| compound | space group | system | functional | result | observed |
|---|---|---|---|---|---|
| trigonal RbAgSiCl₆ | P312 | at a pressure of 2 GPa | DFT (r2SCAN) | average volume per atom 26.5 Å³/atom | - |
| hexagonal MgMoN₂ | P6₃/mmc | (0001)-plane biaxial strain: -1.5% | DFT (r2SCAN) | theoretical bandgap energy 1.15 eV | - |
| Co4Ni4N | I4/mmm | +3.6% uniaxial strain along [001] | DFT-PBEsol | average volume per atom 10.1 Å³/atom | - |
| face-centered cubic molybdenum | - | - | optB88-vdW | average volume per atom 16.2 Å³/atom | Mo (Im-3m): volume = 15.58 Å³/atom (diffraction) |
| La3CuSnSe7 | P63 | - | CAM-B3LYP | theoretical bandgap energy 4.96 eV | - |
| orthorhombic PbHg₂SSe₂ | Cmc2₁ | - | HSE12s | theoretical bandgap energy 2.10 eV | - |
| tetragonal La₄Ga₂O | I4/mmm | - | MGGAC | DOS within ~0.2 eV of E_F 0.604 states/eV per atom | - |
| CuZnO2 | I41/amd | - | DFT (LDA) | magnetic moment 0.00 μB/atom | - |